Calculated properties

Calculations on Ti substituting for Sc in ScAlO3 in R3m (1 in 7) with DFT-PBEsol yield a net spin moment of the cell of 1 μB and a largest spin moment on one atom of 0.678 μB.
Calculations on PdNiGe2(010) in P2_1/m, no. 11 (5.2 Å thin film) with DFT-PBE yield a work function of 4.29 eV.
Experiment gives ZnO (P63mc) an ionisation energy of 7.82 eV (photoemission threshold). With DFT-r2SCAN, we obtain for the (110) facet of ZnO (zinc(II) oxide) in F-43m, no. 216 (11.3 Å thin film) an ionization energy of 6.10 eV.
With HSE06@PBE, we obtain for the (11-20) surface of Zn3SeTe2 in P3m1 (4.2 Å film) a calculated band gap of 3.27 eV.
With DFT (LDA), we obtain for ordered LaIn4.5Ga1.5 in Cm, no. 8 (remark: doubtful) a density of states within about 0.4 eV of the Fermi level of 0.218 states/eV per atom.
With HSE03, we obtain for a Pb_{Ga} center in ordered In0.5Ga0.25Al0.25P in P3m1, no. 156 (1/4 substitution) (remark: doubtful: a missing or small moment may come from starting with too little spin, or none) a net spin moment of the cell of 0.000 μB and a largest spin moment on one atom of 0.000 μB.
Calculations on ordered LiGa0.5Al0.5O2(010) in C2/m, no. 12 (4.3 Å thin film) with HSE06@PBE yield an electron affinity of 2.94 eV.
Experiment gives undoped BiSBr (Pnma) an optical gap of 1.96 eV (optical absorption). Calculations on a Cd_{Bi} center in demicheleite-(Br) (bismuth sulfide bromide) (1/8 substitution) with r2SCAN+D3(BJ) yield a calculated widest gap near the Fermi level of 1.746 eV and a calculated gap between filled and empty levels of 0.346 eV.
Calculations on a V_{O}^× center (next to 4 La) in La2Sn2O7 (lanthanum stannate) in Fd-3m, no. 227 (periodic cell with 44 atoms) with PBEsol+D3(BJ) (remark: doubtful) yield a net spin moment of the cell of 0.330 μB and a largest spin moment on one atom of 0.104 μB.
With WC, we obtain for the (100) surface of FeCoNi in I4mm (6.1 Å film) a work function of 3.99 eV.
Calculations on InGaSb2 in Pmn21 with DFT-PBEsol yield a lattice constant a of 4.446 Å, a lattice constant b of 7.736 Å, a lattice constant c of 7.330 Å, a density of 5.638 g/cm³, a mean distance to the nearest neighbour of 2.689 Å and a mean distance from Ga to its 4 nearest neighbours of 2.673 Å.
Calculations on Au3Cu in P4/mmm with DFT-PBEsol yield a density of states within about 0.4 eV of the Fermi level of 0.286 states/eV per atom.
With PET-OMat-S (machine-learned potential), we obtain for Al substituting for Si in Sn3SiGe4 in P-43m (1 in 4) a substitution energy of -0.30 eV.
Calculations on 1T-HfSe2 in P-3m1 with PBE+D3(BJ) yield a volume of 24.3 Å³ per atom.
Experimentally, GaTe (P63/mmc) has a smallest direct gap of 1.45 eV (film, optical transmission). Calculations on a sheet of hexagonal GaTe in P63/mmc (3 layers) with PBE+D3(BJ) yield a calculated band gap of 0.53 eV.
In experiments on SiO2 (quartz, P3121), the band gap is 9.0 eV (approximate). With HSE06@PBE, we obtain for SiO2 (silicon dioxide) in I4_1/amd, no. 141 a calculated band gap of 8.38 eV.
With DFT-PBEsol, we obtain for Li9Bi2Sb in Immm a volume of 17.9 Å³ per atom.
With DFT-PBEsol, we obtain for a B_{Si} center in stannite Cu2HgSiTe4 in I-42m, no. 121 (1/4 substitution) (remark: doubtful) a lattice constant c of 11.70 Å.
With DFT (LDA), we obtain for a (110) film of Cu (about 8 Å thick, with Au for the outermost Cu) a density of states within about 0.2 eV of the Fermi level of 0.323 states/eV per atom.
With DFT-PBE, we obtain for the (0001) surface of Nb3Te4 in P63/m (9.1 Å film) a density of states within about 0.2 eV of the Fermi level of 0.818 states/eV per atom.
With RPBE, we obtain for KO4Br(001) in I4_1/a, no. 88 (9.8 Å thin film) a calculated band gap of 3.28 eV.
Calculations on a neutral Te vacancy (next to 3 Sb and 3 Sn) in a sheet of SnBiSbTe4 (28-atom cell) with DFT-PBEsol yield a height between the outermost atoms of 10.99 Å, a mean outward shift of the defect site's first shell of neighbours of -0.139 Å and a largest shift of a host atom of 0.303 Å.
With PBE+D3(BJ), we obtain for a film, in (11-20) orientation, of AlBN2 (≈7 Å thick, N → P substitution at the outermost N sites) an electron affinity of 3.61 eV.
Calculations on LaPt2Si2 in Cmme with DFT-PBEsol yield a lattice constant a of 6.019 Å, a lattice constant b of 6.052 Å and a lattice constant c of 9.825 Å.
Calculations on VW2Ge2Si4 in Fmmm, no. 69 with DFT-PBE yield a formation energy of -0.24 eV per atom.
Calculations on a V_{Sn}^× center (site 2 of 3) in ordered Sn0.1875Si0.3125Ge0.5 in P1, no. 1 (pure-element reservoirs, 32-atom supercell) with DFT-PBEsol (remark: doubtful: it includes the strain energy of another functional's geometry) yield a formation energy of 2.87 eV.
With PET-MAD-S 1.6 (machine-learned potential), we obtain for ordered ZnIn1.5Ga0.5Te4 in C2, no. 5 a shear modulus (Hill average) of 18.15 GPa, a Young's modulus (Hill average) of 44.88 GPa, a highest zone-centre vibration of the computed cell of 201.3 cm⁻¹, an energy of mixing from ZnIn2Te4 and ZnGa2Te4 in the I-4 structure of 2.973 meV/atom, a Poisson's ratio (Hill average) of 0.236 and a longitudinal speed of sound in a polycrystal of 3.066 km/s.
Calculations on Y2ScAlO6(11-20) in R-3, no. 148 (8.2 Å thin film) with MACE-MPA-0 (machine-learned potential) yield a surface energy of 1.04 J/m².
With PBEsol+D3(BJ), we obtain for In5GaSb6 in Cm, no. 8 (remark: doubtful: it includes the strain energy of another functional's geometry) a formation energy of 0.01 eV per atom.
With DFT-PBE, we obtain for ordered Zr0.5Ti0.5Si(010) in P2_1/m, no. 11 (5.5 Å thin film) a work function of 4.01 eV.
With SevenNet-l3i5 (machine-learned potential), we obtain for a neutral K vacancy in K2TaNbO6 in P4/mmm (30-atom cell, from the pure elements) a formation energy of 3.91 eV.
Calculations on a V_{S}^× center in PbCdSSe in R3m, no. 160 (pure-element reservoirs, 28-atom supercell) with rev-vdW-DF2 yield a formation energy of 2.57 eV.